We ran HSE06 on ordered Ba0.5Sr0.5Mg2 in F-43m, No. 216 and found that its electronic DOS in a window of about ±0.4 eV centered on the Fermi energy is 0.716 states/eV per atom. We ran vdW-DF-C09 on Cs3RbOBr2 in Immm, No. 71 (remark: doubtful: it includes the strain energy of another functional's geometry) and found that its heat of formation is -1.8 eV atom⁻¹. When the (001) surface of BaTiO3 in C2/m (12.1 Å film) is calculated with PBEsol, the electron affinity (EA) is 2.9 eV. Experiment gives BaTiO3 (P4mm) an electron affinity of 3.82 eV. When the neutral V_{Sn} defect in Al2SnTe in I-42d, No. 122 (32-atom cell) is calculated with HSE06, the computed energy gap between occupied and unoccupied states is 0.000 eV. We ran r²SCAN+D3(BJ) on a Cu3Nb2O8(001) slab in P-1, No. 2 (11.5 Å film) (remark: not the ground state) and found that its magnetic moment per atom is 0.2 Bohr magnetons per atom. We ran r²SCAN on a Mg2HfO4(010) slab in C2/m, No. 12 (8.2 Å film) and found that its ionization energy is 4.5 eV. We ran HSE06 on the neutral V_{Sn} defect (8-fold site) in BaPdSn3 in I4mm, No. 107 (25-atom cell, from the pure elements) (remark: doubtful: it includes the strain energy of another functional's geometry) and found that its ΔEf is 1.5 eV. We ran vdW-DF-cx on the neutral Li_{i} defect in HgBa2CuO4 in P4/mmm, No. 123 (32-atom cell, from the pure elements) (remark: doubtful: it includes the strain energy of another functional's geometry) and found that its ΔEf is -0.9 eV. When Ba2SrAu in P4/mmm, No. 123 is calculated with r²SCAN+D4, the electronic DOS in a window of about ±0.4 eV centered on the Fermi energy is 0.984 states/eV per atom. When the Pt_{Ni} defect in Li2NiO6I in R3, No. 146 (1 in 4) is calculated with HSE06, the electronic DOS in a window of about ±0.4 eV centered on the Fermi energy is 0.122 states/eV per atom, the spin polarization near EF is 86.41 %, the net spin magnetisation per cell is 4 μB and the maximum spin magnetic moment on a single atom is 1.445 μB. When a Mo3GeSi5(010) slab in Imm2, No. 44 (19.3 Å film) is calculated with HSE06, the computed band-gap energy is 0.0 eV. When a lanthanum titanium trioxide(100) slab in C2/m, No. 12 (13.1 Å film) is calculated with HISS+SOC (remark: doubtful), the computed minimum direct band gap is 0.636 eV. In experiments on bulk LaTiO3 (orthorhombic perovskite, Pnma), the band gap is 0.2 eV (Mott gap). When MgCu2TiS4 in I-4, No. 82 is calculated with PBEsol, the elastic constant C44 is 22.60 GPa, the highest Γ-point phonon frequency of the simulation cell is 409.1 cm⁻¹, the Poisson's ratio (Voigt–Reuss–Hill average) is 0.396, the longitudinal wave velocity of the polycrystalline aggregate is 5.438 km/s, the speed of sound (shear waves, polycrystal) is 2.253 km/s and the Debye temperature from elastic constants is 283.3 K. When the Pt_{Zn} defect in perovskite zinc metagermanate in Pnma, No. 62 (1 in 8) is calculated with optB88-vdW (remark: doubtful), the computed largest energy gap near the Fermi level is 0.662 eV. When the Se_{Zn} defect (site 1 of 8) in zinc monosulfide in P3m1, No. 156 (1 in 24) is calculated with HSE06, the computed largest energy gap near the Fermi level is 2.251 eV and the computed energy gap between occupied and unoccupied states is 2.251 eV. As measured, undoped ZnS (phase not stated) has a band gap of 3.68 eV (300 K, direct). When a neutral Al-on-Ti antisite (site 2 of 3) in Ti5TaAl2C4 in P-3m1 (48-atom cell, from the pure elements) is calculated with HSE06 (remark: doubtful: it includes the strain energy of another functional's geometry), the ΔEf is 2.2 eV. We ran HSE06 on the neutral Ta_{Ru} defect (next to 10 Ru and 2 Ta) in TaRu5 in C2/c, No. 15 (36-atom cell, Ru-rich) (remark: doubtful: it includes the strain energy of another functional's geometry) and found that its ΔEf is -0.2 eV. When the H_{O} defect (site 1 of 6) in Y4Zr3O12 in P-1, No. 2 (1 in 24) is calculated with HSE06, the substitution energy E_sub is 5.7 eV. When thallous telluride in P-3m1, No. 164 is calculated with PET-OMAD-S (machine-learned potential), the cell volume per atom is 33 A^3/atom. In the lab, Tl2Te (C2/c) shows a volume of 32.68 Å³/atom (293 K, diffraction). We ran LDA on rock-salt uranium(III) nitride and found that its magnetic moment per atom is 0.5 Bohr magnetons per atom. When Nb2Ru2Au in P4/mbm is calculated with r²SCAN+SOC, the electronic DOS in a window of about ±0.4 eV centered on the Fermi energy is 0.602 states/eV per atom. When Nb2Se in C2/m, No. 12 is calculated with vdW-DF-cx (remark: doubtful: it includes the strain energy of another functional's geometry), the heat of formation is -0.5 eV atom⁻¹. When Pb6STe5 in P-3m1 is calculated with optPBE-vdW (remark: doubtful), the me* is 0.14 m_0. We ran PBEsol on low-temperature triclinic iridium ditelluride and found that its electronic DOS in a window of about ±0.4 eV centered on the Fermi energy is 0.406 states/eV per atom. When the As_{Te} defect (site 4 of 5) in Pb5Cd2Se2Te5 in Cm, No. 8 (1 in 15) is calculated with HSE06 (remark: doubtful: a missing or small moment may come from starting with too little spin, or none), the computed energy gap between occupied and unoccupied states is 0.000 eV. We ran LDA on a Ti3Mo2Pt(110) slab in P4/mmm, No. 123 (6.7 Å film) (remark: doubtful: it includes the strain energy of another functional's geometry) and found that its surface energy σ is 2.7 J m-2. When an InGeTe3(010) slab in P21/m, No. 11 (8.5 Å film) is calculated with HSE06 (remark: doubtful: it includes the strain energy of another functional's geometry), the surface energy σ is 0.2 J m-2. We ran r²SCAN on Mn substituting for Sc in LaScAl2 in Fm-3m (1 in 8) and found that its cell length a is 7.172 angstrom, its mean dopant–neighbour distance over the 8 closest atoms is 3.058 angstrom and its change in average atomic volume is -0.884 %. When the neutral B_{i} defect in AgZn5 in P-62m, No. 189 (36-atom cell) is calculated with PBEsol, the electronic DOS in a window of about ±0.4 eV centered on the Fermi energy is 0.220 states/eV per atom. When the (010) surface of Fe3CoNi6 in P21/m (6.0 Å film) is calculated with WC (remark: doubtful: it includes the strain energy of another functional's geometry), the surface energy σ is 2.7 J m-2. When Ti3CrRu4 in P4/mmm, No. 123 is calculated with HSEsol, the magnetic moment per atom is 0.3 Bohr magnetons per atom. When the neutral Ag_{Ca} defect in SrCaAgBi in F-43m, No. 216 (32-atom cell, from the pure elements) is calculated with r²SCAN, the ΔEf is 2.0 eV.